Calculated properties

Q: What does BLYP give for TiAgCoCu (space group Pmmm) (on the lattice of TiRhCoCu)?
A: The magnetic moment is 0.00 μB/atom.

Q: What does PBEsol+SOC give for tetragonal Pd4NdCa3 (space group P4/mmm, #123)?
A: The density of states within about 0.2 eV of the Fermi level is 1.064 states/eV per atom, the largest spin moment on one atom is 3.022 μB and the largest orbital moment on one atom, in size is 2.059 μB.

Task: estimate the DFT-PBEsol result for orthorhombic Mn2ScB6 (space group Immm, #71) (collinear AFM, moments changing sign from one (110) plane to the next).
Answer: volume 8.4 Å³/atom

Task: estimate the WC result for Sr3Fe3Si2SbO14 (space group P321) (spins parallel).
Answer: largest spin moment on one atom 4.013 μB
As measured, Sr3Fe3Si2SbO14 (P321) has an ordered moment of 4.31 μB (for Fe, 1.8 K, neutron powder diffraction).

Task: estimate the DFT-PBEsol result for orthorhombic In2Ni5 (space group Cccm, #66) (under biaxial strain of +3% in the (001) plane).
Answer: density of states within about 0.4 eV of the Fermi level 1.101 states/eV per atom, energy relative to the unstrained cell 18.97 meV/atom and mean in-plane stress, positive in tension 7.299 GPa

Q: What does DFT-PBEsol give for tetragonal Sc2OS2 (space group P4/nmm, #129) (under biaxial strain of +2.4% in the (001) plane)?
A: The volume is 17.3 Å³/atom.

Q: What does r²SCAN+D4+SOC give for triclinic C10H6Te2 (space group P-1, #2) (under biaxial strain of -3.6% in the (001) plane)?
A: The electron effective mass is 1.61 m_e.

Task: estimate the DFT-PBEsol result for monoclinic HfAg2Ba2S5 (space group C2/m, #12).
Answer: formation energy -1.40 eV/atom

Q: What does DFT-HSE06 give for tetragonal TcRb2CsO4 (space group I-42m, #121) (remark: doubtful: the cells may be in different spin or electronic states, so their differences needn't come from the stated change)?
A: The volume is 22.3 Å³/atom.

Q: What does SevenNet-0 (machine-learned potential) give for monoclinic In6CuNi2Pd (space group Pm, #6)?
A: The lowest optical phonon at the zone centre (negative if imaginary) is 42.68 cm⁻¹.

Q: What does DFT-r2SCAN give for tetragonal Eu2STe (space group P4/mmm, #123)?
A: The volume is 30.4 Å³/atom.

Q: What does PET-OMAD-S (machine-learned potential) give for orthorhombic In4N2PAs (space group Pmm2, #25) (at a pressure of 1.5 GPa)?
A: The volume is 20.3 Å³/atom.

Task: estimate the DFT-r2SCAN result for rhombohedral TaRuNi2O6 (space group R3, #146).
Answer: spin polarisation near the Fermi level -99.86 % and largest spin moment on one atom 1.629 μB

Task: estimate the DFT-HSE06 result for trigonal RuTi2 (space group P-3m1, #164).
Answer: magnetic moment 0.48 μB/atom

Q: What does optPBE-vdW give for rhombohedral FeMgF6 (space group R-3, #148)?
A: The magnetic moment is 0.25 μB/atom.

Task: estimate the DFT-HSE06 result for trigonal Zn2Mg4Ba3Sb6 (space group P31m, #157) (-2.4% [11-20] uniaxial strain).
Answer: volume 30.9 Å³/atom

Task: estimate the DFT-r2SCAN result for Sr2PtLi (space group R3m).
Answer: formation energy -0.53 eV/atom

Task: estimate the TPSS result for monoclinic Sn7HfB4N4 (space group Cm, #8).
Answer: calculated band gap 0.00 eV

Q: What does PET-OMat-S (machine-learned potential) give for monoclinic Au6Hf4CdMg3 (space group Pm, #6)?
A: The formation energy is -0.39 eV/atom.

Task: estimate the DFT-HSE06 result for trigonal Ta2Sr3NaO9 (space group P-3m1, #164).
Answer: formation energy -2.71 eV/atom

Q: What does DFT-PBEsol give for Y6Te2S (space group C2/m) (remark: doubtful: the cell's symmetry or starting geometry may have kept it from a lower structure)?
A: The formation energy is -0.99 eV/atom.

Q: What does MACE-MPA-0 (machine-learned potential) give for monoclinic CrVZr4N6 (space group C2/m, #12)?
A: The volume is 11.3 Å³/atom.

Q: What does HSE06+D3 give for monoclinic C4H12Br4CuN2 (space group C2/c, #15) (at a pressure of 12 GPa)?
A: The lowest optical phonon at the zone centre (negative if imaginary) is 45.05 cm⁻¹.

Task: estimate the BLYP result for orthorhombic Cs2SiF2Br2Cl2 (space group Fmmm, #69) (remark: doubtful: it includes the strain energy of another functional's geometry).
Answer: formation energy -2.08 eV/atom